{"compound": "Ti₂NbIr", "space_group": "Ama2", "method": "DFT-PBEsol", "density of states within about 0.2 eV of the Fermi level [states/eV per atom]": 1.017, "shear modulus (Hill average) [GPa]": 66.84, "Young's modulus (Hill average) [GPa]": 180.6, "Poisson's ratio (Hill average)": 0.351, "longitudinal speed of sound in a polycrystal [km/s]": 5.375, "transverse speed of sound in a polycrystal [km/s]": 2.574}
{"compound": "BaCoSO", "space_group": "P21/m", "measured": "BaCoSO (Cmcm): ordered moment 2.75 μB (for Co, at 3.5 K, by neutron diffraction, on a powder)", "method": "r2SCAN+rVV10", "largest spin moment on one atom [μB]": 2.302}